1. SbO(AsO<sub>4</sub>) (space group P4/n): r2SCAN+rVV10 volume 11.5 Å³/atom [measured: SbO(AsO4) (P212121): volume 14.04 Å³/atom (diffraction)]
2. Ba<sub>6</sub>Ti<sub>3</sub>Te<sub>2</sub>O<sub>18</sub> (space group Cm): HSE06 calculated least direct gap 3.76 eV
3. RbNaDy2O4 (space group P63/mmc): HSE06 (remark: 4f levels left out) calculated least direct gap 5.49 eV, calculated band gap with spin-orbit coupling 5.44 eV
4. Cs<sub>2</sub>Ge<sub>2</sub>SiO<sub>7</sub> (space group Cc): r2SCAN+rVV10 volume 17.2 Å³/atom
5. Cs3Nb9Sb7 (space group P-6m2): r2SCAN+rVV10 magnetic moment 0.00 μB/atom
6. Li5Te2Br (space group Imm2): r2SCAN calculated least direct gap 3.29 eV, calculated band gap with spin-orbit coupling 3.11 eV
7. KAgSnTe2 (space group Pnma), (001) surface: r2SCAN+rVV10 surface energy 0.28 J/m2
8. Zr<sub>3</sub>Ni (space group Pnma), (021)-oriented surface, no spin: r2SCAN work function 3.57 eV
9. TlTaF<sub>6</sub> (space group Ia-3): r2SCAN formation energy -3.20 eV/atom
10. Cu<sub>16</sub>Ta<sub>3</sub>Nb<sub>12</sub>WO<sub>48</sub> (space group C2), (110)-oriented surface: r2SCAN (remark: perhaps lowered by a distortion) surface energy 0.64 J/m2
11. Rb<sub>4</sub>Sr<sub>2</sub>ZrNbO<sub>7</sub>N (space group Pc), site: Sr1: PBEsol ΔSCF, scaled to measurement estimated energy of Ce³⁺'s lowest 4f-5d absorption 2.26 eV
12. BaGeSiO<sub>5</sub> (space group P2<sub>1</sub>/c): a search for surface states (r2SCAN) calculated reach of filled surface states into the gap 0.13 eV